First-principles data

DFT (r2SCAN) gives Fe3NiSi (P213) a net magnetization of 1.73 Bohr magnetons per atom. DFT (r2SCAN) gives kagome Fe3Sn2 (R-3m) an E_f of 0.07 eV per atom. r2SCAN+rVV10 predicts that PrCoB (P4/nmm) has a compression modulus of 68 GPa. DFT (r2SCAN) predicts that Al5TaN6 (C2/m) has a modulus of rigidity (G) of 150 GPa and an E-modulus of 379 GPa. AFQMC on cohesion (against r2SCAN) predicts that NaBeAsO4 (I-4) has an AFQMC correction to E_coh of 0.01 eV per atom. r2SCANh predicts that Cr2(PO4)(P2O7) (C2/c) has a computed min. direct gap of 0.54 eV, a D_calc of 3.27 g/cm^3 and an E_compound − E_competing phases of 32 meV per atom. r2SCAN+rVV10 predicts that AgZnGaTe3 (Cm) has a net magnetization of 0.00 Bohr magnetons per atom. the RPA on formation and cohesion (on r2SCAN's orbitals) gives TiRu3Be8 (P3m1) (remark: from hcp Ti) a random-phase-approximation (RPA) formation energy of -0.424 eV per atom. hybrid DFT (HSE06) gives α-ZnP2 (P4_32_12) a computed min. direct gap of 2.28 eV. Measurements on it find a smallest direct gap of 2.46 eV (optical spectra). r2SCAN+U predicts that ScTiVO4 (P4_122) has a volume per atom of 11.7 A^3/atom. derived from r2SCAN and from the RPA on the volume (on r2SCAN's orbitals) gives YAg4Al2 (I4/mmm) a decrease in size with the random phase approximation of 0.7 %. r2SCAN+rVV10 predicts that the (100) surface of tetragonal TlInSe2 has a surface formation energy of 0.34 J/m^2.